Simulation summary

antifluorite K<sub>2</sub>O (space group Fm-3m, No. 225) by r²SCAN => volume 21.5 Å³ per atom [measured: volume = 22.22 Å³/atom (diffraction)]